DFT results

CsAgCd2Te3 (cesium silver cadmium telluride) [P42/mmc] | r2SCAN+rVV10 | magnetic moment 0.0 Bohr magnetons per atom
SmRuSi (samarium ruthenium silicide) [P4/nmm] | DFT (r2SCAN) (remark: 4f moments left out) | magnetic moment 0.0 Bohr magnetons per atom; vs lab value: saturation moment per atom 0.05 μB (magnetization)
NaLi5O3 (sodium lithium oxide) [Imm2] | DFT (r2SCAN) | magnetic moment 0.0 Bohr magnetons per atom
CaPb2TeO6 [R-3] | DFT (r2SCAN) | magnetic moment 0.0 Bohr magnetons per atom
Ta3WMoC4 [R3m] | DFT (PBE) | magnetic moment 0.0 Bohr magnetons per atom
VW2P (vanadium tungsten phosphide) [I-42m] | DFT (r2SCAN) | magnetic moment 0.0 Bohr magnetons per atom
cubic perovskite rubidium lead bromide | r2SCAN+rVV10 | magnetic moment 0.0 Bohr magnetons per atom
La2CuO4 [Cmce] | DFT (PBE) | magnetic moment 0.0 Bohr magnetons per atom
SrMnAs2 (strontium manganese arsenide) [P4/nmm] | DFT (r2SCAN) | magnetic moment 0.0 Bohr magnetons per atom
PtSnBr6 (platinum tin bromide) [R-3] | vdW-DF-cx | magnetic moment 0.0 Bohr magnetons per atom
Sr2FeRuO6 (strontium iron ruthenium oxide) [P4/mmm] | r2SCAN+U | magnetic moment 0.0 Bohr magnetons per atom
MgCdV2O6 (magnesium cadmium vanadium oxide) [P21/m] | DFT (r2SCAN) | magnetic moment 0.2 Bohr magnetons per atom